Calculated properties

Calculations on tetragonal SrCaTi2O6 (P4/mmm) with DFT-HSE06 yield a calculated direct gap E_g,dir of 3.395 eV.
Calculations on orthorhombic NaTlZn2F6 (Pmm2) (at 5 GPa) with DFT-PBEsol yield a mean atomic volume of 12.7 Å^3/atom.
Calculations on beta-cristobalite SiO2 (I-42d) with non-SCC DFTB (tight binding) yield a mean atomic volume of 14.1 Å^3/atom. In experiments on SiO2 (P3121), the volume is 12.58 Å³/atom (diffraction).
With DFT-PBEsol, we obtain for hexagonal FeP (P63/mmc) a crystal density of 6.247 g/cm³, an avg. NN distance r_NN of 2.262 Å, a length of lattice vector a of 3.271 Å, a unit-cell edge length c of 4.979 Å and an average P-site bond length (6 nearest neighbors) of 2.262 Å. In experiments on FeP (orthorhombic, Pnma), the density is 6.07 g/cm³.